DFT results

crystal	symmetry	system	method	mean atomic volume [A^3/atom]	expt.
N-phase NaNbO<sub>3</sub>	-	-	PET-OMat-S (machine-learned potential)	12.6	volume 11.93 Å³/atom (84 K, diffraction)
rhombohedral ordered In<sub>0.4</sub>Ga<sub>0.6</sub>N	R3m, rhombohedral	-3.6% biaxial strain in the (0001) plane	GFN1-xTB (tight binding)	13.8	-
tetragonal CoNiSi<sub>4</sub>	P4/mmm, tetragonal	-3% biaxial strain in the (001) plane	SevenNet-0 (machine-learned potential)	13.0	-
body-centered cubic Nb	-	-	DFT-LDA	17.2	volume 18.07 Å³/atom (diffraction)
monoclinic ordered Zr<sub>0.5</sub>Ti<sub>0.5</sub>O<sub>2</sub>	P2<sub>1</sub>, monoclinic	-	PET-OMat-S (machine-learned potential)	11.0	-
monoclinic GaB<sub>2</sub>N<sub>2</sub>Sb	Cm, monoclinic	at 4 GPa	rVV10	16.5	-
rhombohedral In	R-3m, rhombohedral	-	GGA-PBEsol	25.9	In (I4/mmm): volume 26.14 Å³/atom (diffraction)
orthorhombic La<sub>2</sub>Ti<sub>2</sub>O<sub>7</sub>	Cmc2<sub>1</sub>, orthorhombic	+3% biaxial strain in the (001) plane	GGA-PBEsol	12.8	unstrained La2Ti2O7 (P21): volume 12.65 Å³/atom (diffraction)
hexagonal ordered Ge<sub>1.5</sub>Si<sub>1.5</sub>N<sub>4</sub>	P-6, hexagonal	-	r²SCAN	11.3	-
monoclinic PtNi<sub>3</sub>GeSi<sub>3</sub>	Pm, monoclinic	-	GGA-PBEsol	12.9	-
cubic Ag<sub>2</sub>CdPb	Fm-3m, cubic	-	DFT-LDA	19.9	-
B2 NiAl	Pm-3m	-	AM05	11.7	volume 11.96 Å³/atom (diffraction)
tetragonal W<sub>2</sub>CuAl<sub>5</sub>	P4/mmm, tetragonal	+0.8% uniaxial strain along [100]	EAM (force field)	16.2	-
orthorhombic W<sub>2</sub>MoO<sub>9</sub>	Cmmm, orthorhombic	-1.5% uniaxial strain along [010]	GGA-PBE	15.2	-
HgZnS2	Cm	-3% uniaxial strain along [010]	DFT-LDA	21.5	-
trigonal GaAlNP	P3m1, trigonal	-2% biaxial strain in the (0001) plane	DFT-LDA	14.3	-